BaZn2P2 (I4/mmm); DFT (PBEsol); formation energy per atom -0.68 eV per atom
Cs2PtH6 (Fm-3m), point defect Fe_Pt, 1 in 4; DFT (PBE); net spin magnetic moment per cell 1.999 μB; largest single-site spin moment (m_max) 2.115 μB
Ga3AlIn2N6 (P31m); DFT (PBEsol); unit-cell edge length a 5.687 Å; c 5.328 Å; ρ_calc 6.117 g cm⁻³; ⟨d_NN⟩ 1.949 Å; shortest interatomic distance d_min 1.860 Å
rocksalt stannous selenide (Fm-3m); WC; volume 27.1 A^3/atom [lab value: volume 27.27 Å³/atom (diffraction)]
Ti2Ga2SnGe (P4mm); optB88-vdW; mean density of states in a window of roughly ±0.4 eV centred on E_F 0.576 states/eV per atom
WMoO6 (P4mm); SCAN; formation energy per atom -2.19 eV per atom
LuIn3 (Pm-3m), (111) surface, 5.2 Å film; DFT-LDA (remark: doubtful: it includes the strain energy of another functional's geometry); E_surf 0.97 J/m^2
SnGe4Se2Te3 (Cm), point defect As_Se (site 2 of 2), 1 in 6; PET-OMat-S (machine-learned potential); ΔE_sub 0.74 eV
SrMgO4 (P21/c); DFT (PBEsol); isotropic aggregate V_S 3.435 km s⁻¹; Debye characteristic temperature from elastic data 500.7 K
Cd6S3TeSe2(10-10) surface (P31m), 19.5 Å film; CHGNet 0.3.0 (machine-learned potential); E_surf 0.15 J/m^2
cadmium(II) telluride (CdTe); PBE0@PBE; calculated lowest direct bandgap 2.006 eV [lab value: band gap 1.47 eV (300 K)]
SnPtSe4 (P2/m), point defect As_Se (next to 1 Pt and 2 Sn), 1 in 16; rev-vdW-DF2; ΔE_sub 0.86 eV
Ge3N4 (I-43d), neutral Ge interstitial, 28-atom cell, Ge-rich; PET-OMat-S+D3(BJ) (machine-learned potential); E_form 7.26 eV
PbCdSSe (R3m), (11-20) surface, 8.2 Å film; optB86b-vdW; calculated lowest direct bandgap 1.619 eV
α-zirconium monosilicide(100) surface, 10.4 Å film; PET-OMAD-S (machine-learned potential); E_surf 2.37 J/m^2
CdPbSTe(11-20) surface (R3m), 4.2 Å film; DFT-LDA; IP 5.24 eV